Compound	Symmetry	System	Functional	Result	observed
Fe2AlVO6	R3	start: HSE06	G0W0@HSE06	HSE06+G0W0 band gap 2.19 eV; G0W0/HSE06 lowest spin-allowed direct bandgap 2.22 eV; spin splitting of the conduction band edge (HSE06+G0W0) 1.97 eV; splitting between majority- and minority-spin valence band edges in HSE06-based G0W0 1.86 eV	-
CTeO5	C2/c	-	r2SCAN+rVV10	formation energy -0.96 eV atom⁻¹	-
(0001) MoFe2Ru3 surface	R-3m	-	r²SCAN	specific surface energy 2.42 J/m^2	-
ZrPtGe	F-43m	-	r²SCAN	mean atomic volume 19.6 Å³/atom	ZrPtGe (Pnma): volume = 16.91 Å³/atom (295 K, diffraction)
Cr2ZnGe	Fm-3m	-	r²SCAN	magnetic moment per atom 0.00 μ_B/atom	-
copper(I) ferrite	R3c	-	r2SCAN+U	noncollinear stabilization energy relative to the most stable collinear configuration 15.7 meV per magnetic atom; energy lowering due to spin noncollinearity with the structure frozen 18.0 meV per magnetic atom; stabilisation energy of non-coplanar magnetic order with respect to the lowest-energy planar or collinear order 0.0 meV per magnetic atom; stabilisation energy of the lowest-energy order found (collinear or non-collinear) with respect to the candidate's own magnetic order 17.4 meV per magnetic atom; spin-spin angle θij of the nearest noncollinear pair 126 deg; resultant moment per magnetic site with spin orientations relaxed 0.00 μB	-
tungsten tetraboride	P6_3/mmc	-	r²SCAN	mean atomic volume 8.3 Å³/atom	-
NbWS4	P-6m2	double counting: fixed, bands: r2scan, kelvin: 600	r2SCAN+DMFT at 600 K with a fixed double counting	smaller of the magnetic-ion shares of the valence and conduction band edge states in DMFT, taken as 0 when no gap exists or a wide band sets it 0.00 %	-